First-principles data

CEr2N6Si4 in P21/c
functional: DFT (r2SCAN)
B0: 182 GPa
experimental value: bulk modulus 163 GPa (nitridocarbidosilicate, powder, high-pressure experiment)

CsGeTaS5 in P-1
functional: r2SCAN+rVV10
B0: 23 GPa

AuIn3Zr4 in P4/mmm
functional: r2SCAN+rVV10
B0: 111 GPa

Al4In4Mn4Y in I4/mmm
functional: DFT (r2SCAN)
B0: 78 GPa